First-principles data

| Compound | Symmetry | System | observed | Theory | Remark | Result |
|---|---|---|---|---|---|---|
| monoclinic BaSr4O5 | C2/m | (010) slab, 5.5 Å thick | - | HISS | - | IP 3.85 eV |
| orthorhombic Nb2WVS8 | Pmm2 | - | - | HSE06+D3(BJ) | doubtful: it includes the strain energy of another functional's geometry | formation energy per atom -1.16 eV/atom |
| orthorhombic Ni3CuAl2 | Cmmm | - | - | EAM (force field) | doubtful: it relaxed to a cell whose proportions differ from the given one's by over 8% | B0 59 GPa |
| La5Sn3Cl | P63/mcm | - | a = 9.603 Å | r²SCAN | - | cell parameter a 9.665 Å; c lattice constant 6.954 Å |